Calculated properties

* CaMnReO8 in Cm: rVV10 excess enthalpy over a mechanical mixture of P-3m1 CaMn2O8 and P-3m1 CaRe2O8 -1.726 meV atom⁻¹
* EuOBr in P4/nmm, (100) surface plane, d_slab = 9.9 Å: PBEsol DOS within ~0.2 eV of EF 1.837 states/eV per atom, DOS spin polarization near EF 99.97 %, maximum site-projected spin moment 6.128 μ_B
* K4SnPbSe2Te2 in Pm: PET-OMAD-S (machine-learned potential) cell volume per atom 39.3 Å3/atom
* Ga4NbVP2O16 in I-4: WC calculated energy gap 3.87 eV
* YTaO4 in I41/amd: HSE06 cell volume per atom 14.6 Å3/atom [measured: YTaO4 (P2/c): volume 12.25 Å³/atom (diffraction)]
* BaSr2V2O8 in R3m: WC (remark: doubtful: it includes the strain energy of another functional's geometry) excess enthalpy over a mechanical mixture of R-3m Ba3V2O8 and R-3m Sr3V2O8 18.13 meV atom⁻¹
* Ba2CoB2O6 in C2/m, (100) surface, 4.2 Å film: r2SCAN+rVV10 (remark: not the ground state; doubtful: it includes the strain energy of another functional's geometry) surface energy per unit area 0.91 J/m2
* Co4PtNi8 in C2/m, (100) surface, 11.7 Å film: PBEsol DOS within ~0.2 eV of EF 1.287 states/eV per atom, DOS spin polarization near EF -75.80 %, maximum site-projected spin moment 1.958 μ_B
* CsHgBiF6 in P312, (11-20) surface plane, d_slab = 6.2 Å: HSE06 CBM depth below vacuum 2.58 eV
* Y3Sc7, film, in (100) orientation,, slab thickness ca. 8 Å, Miller indices {110} referred to the underlying cubic lattice: HSE06 DOS within ~0.2 eV of EF 1.398 states/eV per atom
* In3Ga2Al2P7 in R3m, neutral vacant gallium site (site 1 of 2), calculated in a cell of 42 atoms: r2SCAN+D3(BJ)-ATM (remark: doubtful: the moment doesn't fit the electron count, so bands are partly filled on this k-mesh) total spin moment ms of the cell 0.556 μ_B, maximum site-projected spin moment 0.054 μ_B
* ilmenite-type CaSnO3, platinum incorporated on the calcium sublattice, 1-in-6 replacement: r2SCAN+D3(BJ) (remark: doubtful: it includes the strain energy of another functional's geometry) ΔE_sub 8.31 eV
* BaSc2Ni9 in R-3m: SevenNet-l3i5 (machine-learned potential) compression modulus 125 GPa
* Ga6P5Sb in Cm, neutral gallium on the phosphorus site (site 3 of 3), calculated in a cell of 36 atoms: LDA calculated ε(lowest unoccupied) − ε(highest occupied) 0.000 eV
* BaZnBiSb in C2/m, neutral interstitial carbon atom, calculated in a cell of 32 atoms: v2-sregTM DOS within ~0.4 eV of EF 0.233 states/eV per atom
* cubic Hf3N4 in I-43d, tungsten incorporated on the hafnium sublattice, 1-in-12 replacement: r²SCAN calculated largest energy gap near the Fermi level 0.693 eV, calculated ε(lowest unoccupied) − ε(highest occupied) 0.000 eV [measured: undoped Hf3N4 (cubic (c-Hf3N4), I-43d): band gap 1.8 eV]
* ordered In0.5Ga0.125Al0.375P in Pm: HISS calculated largest energy gap near the Fermi level 2.233 eV, calculated ε(lowest unoccupied) − ε(highest occupied) 2.233 eV
* Pt6Pd2Cu in P-6m2: PBEsol+DMFT maximum dynamically screened moment of a d shell in the paramagnetic state 0.088 μ_B, maximum equal-time d-shell moment 0.743 μ_B
* ferropseudobrookite (FeTi2O5): HISS calculated energy gap 2.98 eV
* RaGa2Br6 in R3, two-dimensional structure, 1 ML: HSE06+D3(BJ) CBM depth below vacuum 2.91 eV
* IrRh2Co4 in C2/m, (100) surface plane, d_slab = 12.7 Å: HSE12s calculated energy gap 0.00 eV
* TiAgZnIn in P4mm, cadmium incorporated on the indium sublattice, 1-in-8 replacement: PET-OMat-S (machine-learned potential) ΔE_sub 0.03 eV
* TiRhZn in P-3m1, (11-20) surface, 6.5 Å film: r²SCAN E_vac − EF 4.33 eV
* LaSc3Al8 in P3m1, neutral vacant aluminum site (next to 6 Al, 2 La and 4 Sc), 36-atom cell, chemical potentials of the pure elements: HSE06 (remark: doubtful: it includes the strain energy of another functional's geometry) defect formation energy 1.93 eV